Rb2Pt3US6 (Fmmm): theory against experiment

Volume. Calculations give 25.41 Å³/atom with r2SCAN. Experiment gives 24.43 Å³/atom (100 K, diffraction).